Formula; Space group; System; Functional; Remark; Result; lab value
monoclinic C₇H₅BrO₂; P2₁; -; DFT-LDA; -; directionally averaged hole effective mass (harmonic mean) 2.442 m0; -
tetragonal TiRuIr₂; P4/mmm; -; GGA-PBEsol; -; bulk elastic modulus 310 GPa; -
cubic Nb₂MoIr; Fm3̄m; -; DFT-LDA; -; formation energy from the elements -0.3 eV per atom; -
triclinic C₁₈H₄Cl₄N₄S₄; P1̄; -; DD-RSH-CAM; -; theoretical E_g^dir 2.816 eV; -
triclinic C₁₄H₄S₁₂; P1̄; +3% strain along [010], no Poisson relaxation; M06-HF; doubtful: the cells may differ in a second way, such as a distortion that only some of them made, so their differences needn't come from the stated change; theoretical E_g 7.1 eV; -
tetragonal Hf₂Ge; I4/mcm; uniaxial strain ε = +1% along [001]; r2SCAN meta-GGA; -; "unit-cell edge length a 6.583 angstrom; length of lattice vector c 5.347 angstrom; crystallographic density D_x 12.32 g/cc; ⟨d_NN⟩ 2.774 angstrom; shortest bond length from Ge to its first coordination sphere 2.674 angstrom; largest Ge–ligand distance in the first coordination shell 2.824 angstrom"; unstrained Hf2Ge (I4/mcm): a = 6.596, c = 5.291 Å (polycrystal, X-ray powder diffraction)
LaCoO3; R-3c; +1% biaxial strain in the (0001) plane, other dimensions held; r2SCAN meta-GGA; -; "E_strained − E_unstrained 2.897 meV atom⁻¹; mean biaxial stress (tension positive) 4.543 GPa"; -
tetragonal Pb₂HfNbO₆; I4mm; -; HSE06 hybrid DFT; -; density of states within about 0.2 eV of the Fermi energy 0.282 states/eV per atom; -
tetragonal CrGaBr₂F; P4/mmm; spins antiparallel between neighbouring (100) planes; r2SCAN meta-GGA; doubtful: it includes the strain energy of another functional's geometry; total energy with respect to the ferromagnetically initialized calculation 54.96 meV per Cr atom; -
GeSeTe; -; isolated sheet, -1% in-plane biaxial strain; HSE06 hybrid DFT; -; "density of states within about 0.2 eV of the Fermi energy 0.321 states/eV per atom; E_strained − E_unstrained 3.429 meV atom⁻¹; mean in-plane stress (σ_xx + σ_yy)/2 (negative in compression) -1.052 N/m"; -
orthorhombic CaMg₃La₂Ni₄; C222; -; r2SCAN meta-GGA; -; formation energy from the elements -0.1 eV per atom; -
monoclinic C₂H₉N₄O₄P; Cc; -; HISS; -; theoretical E_g^dir 7.204 eV; -
triclinic C₁₀H₁₀Cl₂HgN₆O₂; P1̄; under 3 GPa; rVV10; without LO-TO splitting; highest Γ-point phonon frequency 3393 1/cm; -
CuAlSTe; Ama2; -; MS2; doubtful: it includes the strain energy of another functional's geometry; total energy with respect to the I212121-ordered phase 41.94 meV atom⁻¹; -
BaPd2; P6/mmm; -; r2SCAN meta-GGA; -; lowest Γ-point phonon frequency excluding acoustic modes (imaginary reported as negative) 69.49 1/cm; -
GeBr4; C2/c; -; HSE06+D3; doubtful; directionally averaged hole effective mass (harmonic mean) 3.445 m0; -